Crystal; Symmetry; System; measured; Functional; Remark; Result
kyawthuite (BiSbO4); -; -; b = 4.889 Å (powder XRD, on the paper's own axes); r²SCAN+D4; -; "lattice constant a 12.020 Å; b-axis lattice constant 4.905 Å; lattice parameter c 5.472 Å; interaxial angle β 105.49 deg"
C15 ZrMo2; -; -; -; B3LYP; -; "elastic constant C33 252 GPa; elastic constant C44 64.6 GPa; elastic constant C66 64.6 GPa"
InN; -; -; InN (F-43m): highest zone-centre phonon = 457 cm⁻¹ (film, Raman scattering); vdW-DF3-opt2; without LO-TO splitting; maximum zone-center phonon frequency (no LO-TO splitting) 552 1/cm
Ni3P; I-4, no. 82; -; formation enthalpy = -52.4 kcal/mol, or -0.568 eV/atom (298 K); PBE0; -; E_form -0.45 eV atom⁻¹
CaMg2Bi2; P-3m1, no. 164; -; a = 4.733, c = 7.678 Å (CaAl2Si2 type, trigonal, 300 K, neutron powder diffraction); DFT (PBEsol); -; "lattice constant a 4.736 Å; lattice parameter c 7.590 Å"
rocksalt TmTe; -; 4f in valence; -; DFT (PBE); -; spin magnetic moment μ_S on the thulium atom 1.16 μB
B1 HfN; -; -; shear modulus = 202 GPa (cubic), Young's modulus = 411 GPa (rock salt), Poisson's ratio = 0.25 (cubic), C11 = 679 GPa (rock salt), C12 = 119 GPa (295 K, neutron scattering); OFR2; -; "isotropic shear modulus 160 GPa; isotropic Young's modulus 407 GPa; isotropic transverse contraction ratio 0.267; elastic constant C11 628 GPa; elastic constant C12 123 GPa; elastic constant C13 123 GPa"
GdPd; Cmcm, no. 63; -; -; r²SCAN+D4; -; net magnetization 3.71 μB per atom
alpha-SnS; Pnma, no. 62; -; electronic permittivity = 19 (single crystal, along b, 300 K, oscillator fit to polarised far-infrared reflectivity); HSE06 hybrid DFT; -; high-frequency dielectric constant 11.1
Na2In2SiS6; Cc, no. 9; -; -; r2SCAN meta-GGA; -; "lattice constant a 11.999 Å; b-axis lattice constant 7.927 Å; lattice parameter c 12.331 Å; interaxial angle β 108.19 deg"
rutile-type NiF2; -; -; longitudinal speed of sound = 6.147 km/s (rutile, 300 K, isotropic Hill average from single-crystal elastic constants, ultrasonic pulse), transverse speed of sound = 3.088 km/s (rutile, 300 K, isotropic Hill average from single-crystal elastic constants, ultrasonic pulse), Debye temperature = 461.9 K (rutile, 300 K, from elastic constants, from Hill average sound velocities at room temperature, ultrasonic pulse); BEEF-vdW; -; "speed of sound for longitudinal waves 5.80 km s⁻¹; transverse elastic wave velocity 2.97 km s⁻¹; Debye temp. 425 K"
Tl2Hg3S4; C2/c, no. 15; -; -; vdW-DF2; it relaxed far from the starting structure; "lattice constant a 12.295 Å; b-axis lattice constant 7.001 Å; lattice parameter c 14.139 Å; interaxial angle β 110.08 deg"
C40 TaSi2; P6422, no. 181; -; -; DFT-LDA; -; net magnetization 0.00 μB per atom
LuCd4O(BO3)3; Cm, no. 8; -; volume = 11.77 Å³/atom (293 K, diffraction); RPBE; -; volume per atom 12.6 A^3/atom
HgTe; F-43m, no. 216; -; HgTe (zinc blende, F-43m): highest zone-centre phonon = 116 cm⁻¹ (film, 1.5 K, resonant Raman scattering); rev-vdW-DF2; without LO-TO splitting; maximum zone-center phonon frequency (no LO-TO splitting) 102 1/cm
alpha-MnAs; P63/mmc, no. 194; -; ordered moment = 3.4 μB (NiAs type, for Mn), ordered moment = 0.23 μB (NiAs type, for As, magnitude only, polarized neutron diffraction); PBE+D3; -; "spin magnetic moment μ_S on the manganese atom 2.48 μB; spin magnetic moment μ_S on the arsenic atom 0.09 μB"
LiH; Fm-3m; -; electronic permittivity = 3.6 (table mostly at 300 K); DFT (PBEsol); -; high-frequency dielectric constant 4.69
FeSi-type OsSi; P213, no. 198; -; band gap = 0.34 eV (cubic); PBE0; -; calculated energy gap 1.82 eV
B2 ZrCo; Pm-3m; -; -; vdW-DF-cx; -; net magnetization 0.00 μB per atom
Cs2HfF6; P-3m1, no. 164; -; -; optB86b-vdW; without LO-TO splitting; maximum zone-center phonon frequency (no LO-TO splitting) 575 1/cm
monoclinic Sm2O3; -; -; a = 14.16, b = 3.621, c = 8.84 Å (powder X-ray diffraction, on the paper's own axes); revPBE; -; "lattice constant a 14.535 Å; b-axis lattice constant 3.643 Å; lattice parameter c 8.971 Å; interaxial angle β 100.48 deg"
tetragonal FeTe; P4/nmm, no. 129; -; FeTe (P63/mmc): volume = 17.67 Å³/atom (diffraction); optB86b-vdW; -; volume per atom 22.0 A^3/atom
CoSn-type RhPb; -; -; a = 5.678, c = 4.428 Å (diffraction); BLYP; -; "lattice constant a 5.885 Å; lattice parameter c 4.612 Å"
BN; F-43m, no. 216; -; highest zone-centre phonon = 1056 cm⁻¹ (zinc blende (cubic), Raman scattering); B3LYP; without LO-TO splitting; maximum zone-center phonon frequency (no LO-TO splitting) 1052 1/cm
Cs2Sb; Pnma, no. 62; -; -; r²SCAN, corrected for spin-orbit coupling; -; calculated energy gap 0.46 eV
Mg2Si; Fm-3m, no. 225; -; bulk modulus = 55 GPa; MS2; -; bulk modulus K 60 GPa
LiSrAl3N4; P-1, no. 2; -; -; optB86b-vdW; -; "lattice constant a 5.852 Å; b-axis lattice constant 7.488 Å; lattice parameter c 9.942 Å; angle between the b and c axes 83.60 deg; interaxial angle β 76.83 deg; unit cell angle ∠(a, b) 79.57 deg"
NaCl-type BaSe; -; -; a = 6.6 Å (cubic, 298 K); r²SCANh; -; lattice constant a 6.644 Å
Ba2BiFeS5; Pnma; -; band gap = 1.28 eV (orthorhombic Pnma, powder, UV-vis-NIR absorption); HSE06 hybrid DFT; -; calculated energy gap 2.31 eV
In(OH)3; R-3, no. 148; -; In(OH)3 (Im-3): formation enthalpy = -895 kJ/mol (298 K); r²SCAN0; -; E_form -1.40 eV atom⁻¹
iseite (Mn2Mo3O8); -; -; volume = 11.50 Å³/atom (diffraction); MS2; -; volume per atom 11.3 A^3/atom
TiOCl; Pmmn, no. 59; -; -; HSE06+D3; -; "isotropic shear modulus 31.6 GPa; isotropic Young's modulus 77.6 GPa; isotropic transverse contraction ratio 0.227; elastic constant C11 108 GPa; elastic constant C12 37.0 GPa; elastic constant C13 22.0 GPa"